tetragonal Zr$_{3}$FeRh$_{2}$ [P4/mmm]
functional: LDA
net magnetic moment μ: 0.12 μB per atom

CuNiGe3O8 [Cm], -2.25% biaxial strain in the (100) plane
functional: r²SCAN
remark: doubtful: two programs disagree under PBEsol
net magnetic moment μ: 0.23 μB per atom

orthorhombic NbMnIrNi [Pmmm]
functional: r2SCAN+rVV10
net magnetic moment μ: 0.68 μB per atom

defect chalcopyrite manganese gallium sulfide, -1.5% biaxial strain in the (001) plane
functional: PBEsol
net magnetic moment μ: 0.71 μB per atom

CoCrO3 [R-3]
functional: PBEsol
remark: doubtful: a reported test of magnetic order or of stability may not show what is said of it
net magnetic moment μ: 0.60 μB per atom

orthorhombic Hf$_{3}$VN$_{4}$ [Pmmm], on the lattice of Hf3TiN4
functional: r2SCAN+rVV10
net magnetic moment μ: 0.27 μB per atom

Mn2FeSn [F-43m]
functional: TM
net magnetic moment μ: 1.93 μB per atom
lab value: Mn2FeSn (alloy, P63/mmc): saturation moment per atom = 1.045 μB (5 K, neutron powder diffraction)

cubic lanthanum iron oxide [Pm$\bar{3}$m]
functional: LAK
net magnetic moment μ: 0.92 μB per atom
lab value: LaFeO3 (orthorhombic perovskite, Pnma): saturation moment per atom = 0.0088 μB (single crystal, in a saturating field, weak ferromagnetic moment of canted antiferromagnet)

tetragonal La$_{2}$MnZnN [P4/mmm]
functional: AM05
net magnetic moment μ: 0.00 μB per atom

cubic MnFe$_{2}$Ga [Fm$\bar{3}$m], on the lattice of MnFe2Si
functional: WC
net magnetic moment μ: 0.52 μB per atom

hexagonal GdCuO$_{2}$ [P6$_{3}$/mmc], -1% biaxial strain in the (0001) plane
functional: HSE06
net magnetic moment μ: 1.75 μB per atom

monoclinic CoCu$_{5}$ [P2/m]
functional: r²SCAN
net magnetic moment μ: 0.31 μB per atom

tetragonal Co$_{4}$Si [I4/m], -1.5% uniaxial strain along [001]
functional: HSE06
net magnetic moment μ: 1.38 μB per atom

TiReSSe3 [P3m1]
functional: LDA
net magnetic moment μ: 0.00 μB per atom

monoclinic BaSrRuCdO$_{6}$ [Cm]
functional: LAK
net magnetic moment μ: 0.20 μB per atom

orthorhombic Sr$_{2}$ZnCuO$_{4}$ [Amm2]
functional: BEEF-vdW
net magnetic moment μ: 0.12 μB per atom

MnS [Cmc21]
functional: r²SCAN
net magnetic moment μ: 0.00 μB per atom

orthorhombic FePt (iron platinum) [Pmma]
functional: OFR2
net magnetic moment μ: 0.00 μB per atom
lab value: FePt (P4/mmm): saturation moment per atom = 1.7 μB (magnetization)

rhombohedral LiFe$_{2}$IO$_{6}$ [R3]
functional: LDA+U
net magnetic moment μ: 0.00 μB per atom

orthorhombic Co$_{4}$Ni [Immm], +2.4% biaxial strain in the (100) plane
functional: HSE06
net magnetic moment μ: 1.76 μB per atom

L21 MnPd$_{2}$In
functional: SOGGA
net magnetic moment μ: 1.04 μB per atom

tetragonal MnFe$_{2}$Ni [I4/mmm], +1% biaxial strain in the (001) plane
functional: LDA
remark: doubtful
net magnetic moment μ: 0.48 μB per atom

monoclinic NiWO$_{4}$ (nickel tungsten oxide) [P2/c], +0.75% biaxial strain in the (010) plane
functional: HSE06
remark: not the ground state
net magnetic moment μ: 0.33 μB per atom

TaRuNi4 [F-43m]
functional: PBEsol
net magnetic moment μ: 0.18 μB per atom